Task: estimate the GLLB-SC result for HgPNI2 (Amm2).
Answer: hole mass (harmonic mean over directions) 0.757 m_e

Task: estimate the GGA-PBEsol result for tetragonal ordered Cd₀.₅Hg₀.₅Te (P4̄m2) (+2% biaxial strain parallel to (100)).
Answer: lattice constant c 6.620 Å, density 6.706 g/cm³, mean distance to the nearest neighbour 2.832 Å, shortest distance from Te to its first shell of neighbours 2.828 Å, longest distance from Te to its first shell of neighbours 2.848 Å and strain normal to the (100) plane -1.823 %

Task: estimate the rev-vdW-DF2 result for trigonal Ba₂ZrTiS₆ (P3̄m1).
Answer: volume 24 Å³/atom

Q: What does GGA-PBE give for monoclinic In₃Ga₂AlN₆ (Cm) (uniaxial strain ε = -0.5% along [001])?
A: The hole mass (harmonic mean over directions) is 0.285 m_e.

Q: What does PBE+D3(BJ) give for alpha-tin(II) oxide (P4/nmm) (-1.5% biaxial strain parallel to (001))?
A: The lattice constant a is 3.779 Å, the lattice constant c is 4.804 Å, the density is 6.519 g/cm³, the mean distance to the nearest neighbour is 2.227 Å, the shortest distance from O to its first shell of neighbours is 2.227 Å and the longest distance from O to its first shell of neighbours is 2.227 Å.
Experiment gives unstrained SnO (P4/nmm) a density of 6.3 g/cm³. Experiment gives unstrained SnO (litharge type (B10), P4/nmm) a = 3.793 Å.

Task: estimate the DFT-LDA result for LiAlS2 (R-3m).
Answer: elastic Debye temperature 585.6 K

Task: estimate the GGA-PBE result for orthorhombic GeHfO₃ (Amm2) (under 3 GPa pressure).
Answer: lattice constant a 4.017 Å, lattice constant b 5.777 Å, lattice constant c 6.018 Å, density 7.113 g/cm³, mean distance to the nearest neighbour 1.966 Å and shortest distance from O to its first shell of neighbours 1.918 Å

Task: estimate the GFN1-xTB (tight binding) result for spinel MgGa2O4 (Fd-3m) (+2% biaxial strain in the (001) plane, other dimensions held).
Answer: energy relative to the unstrained cell 5.726 meV/atom and mean in-plane stress, positive in tension 3.965 GPa

Q: What does PET-OMat-S (machine-learned potential) give for spinel trinickel tetrasulfide?
A: The energy of formation is -0.4 eV/atom.
In the lab, it shows a formation enthalpy of -301.2 kJ/mol (298 K).

Q: What does GGA-PBE give for tetragonal ordered Hf₀.₂Zr₀.₈N (I4/m) ((100) in-plane biaxial strain of +3.6%, no out-of-plane cell relaxation)?
A: The mean distance to the nearest neighbour is 2.289 Å, the shortest distance from N to its first shell of neighbours is 2.261 Å and the longest distance from N to its first shell of neighbours is 2.406 Å.

Task: estimate the GGA-PBE result for delta-tungsten monocarbide (+1.5% biaxial strain parallel to (0001)).
Answer: theoretical band gap 0.0 eV
Experiment gives unstrained WC (P-6m2) a band gap of 0 eV (a metal, no gap).

Q: What does GGA-PBE give for IrO2 (P42/mnm) (+2% uniaxial strain along [001])?
A: The mean transverse strain is -0.653 %.

Task: estimate the r2SCAN meta-GGA result for delafossite copper tantalum nitride (R3̄m) (+1.6% biaxial strain parallel to (101̄0)).
Answer: lattice constant a 3.134 Å, lattice constant c 17.71 Å, density 8.900 g/cm³, mean distance to the nearest neighbour 1.936 Å, shortest distance from Ta to its first shell of neighbours 2.099 Å and longest distance from Ta to its first shell of neighbours 2.119 Å
Experimentally, unstrained CuTaN2 (R-3m) has a = 3.136, c = 17.438 Å (powder).

Q: What does MACE-MPA-0 (machine-learned potential) give for orthorhombic MnGe₃Te₄ (Cmmm)?
A: The energy of formation is -0.1 eV/atom.

Task: estimate the GGA-PBEsol result for hexagonal barium dibromide (P6̄2m).
Answer: density 5.061 g/cm³, mean distance to the nearest neighbour 3.265 Å, lattice constant a 8.397 Å, lattice constant c 4.790 Å and mean distance from the Br site to its first shell of neighbours 3.530 Å
Experimentally, BaBr2 (orthorhombic, Pnma) has a density of 4.781 g/cm³ (298 K).

Q: What does PET-MAD-S 1.6 (machine-learned potential) give for rhombohedral SnBiSbS₄ (R3m) (remark: doubtful: it includes the strain energy of another functional's geometry)?
A: The energy of formation is -0.4 eV/atom.

Task: estimate the GGA-PBEsol result for monoclinic Cs₂SiSe₃ (C2/m).
Answer: volume 36 Å³/atom

Q: What does RPBE give for orthorhombic Cs₂PbS₃ (Cmcm)?
A: The theoretical band gap is 0.6 eV.

Task: estimate the PET-OMat-S (machine-learned potential) result for tetragonal Ca₂CoAg (P4/mmm).
Answer: volume 23 Å³/atom

Task: estimate the r2SCANh result for trigonal HgZn₂SeTe₂ (P3m1) (+4.5% biaxial strain parallel to (101̄0)).
Answer: theoretical smallest direct gap 0.641 eV

Task: estimate the PET-OMat-S (machine-learned potential) result for monoclinic Pt₃Zn₃Sn₂ (Pm).
Answer: energy of formation -0.4 eV/atom

Q: What does non-SCC DFTB (tight binding) give for w-boron nitride (+0.75% biaxial strain parallel to (0001))?
A: The hole mass (harmonic mean over directions) is 0.802 m_e, the energy relative to the unstrained cell is 1.620 meV/atom and the mean in-plane stress, positive in tension is 5.328 GPa.

Q: What does GGA-PBEsol give for tetragonal Nd₂NiO₄ (I4/mmm) (+2% biaxial strain parallel to (110))?
A: The strain normal to the (110) plane is -1.118 %.

Task: estimate the GGA-PBEsol result for tetragonal LaYAl₂O₆ (I4̄2m) (-2.4% biaxial strain parallel to (001)).
Answer: theoretical band gap 3.4 eV